Calculated properties

## tetragonal Bi [P4/nmm, No. 129], at 1.5 GPa
GGA-PBE results
volume: 34 Å³/atom
expt.: Bi (R-3m) at ambient pressure: volume 35.07 Å³/atom (78 K, diffraction)

## monoclinic Pt$_{2}$W$_{3}$Si$_{4}$ [C2/m, No. 12]
MACE-MPA-0 (machine-learned potential) results
bulk modulus: 254 GPa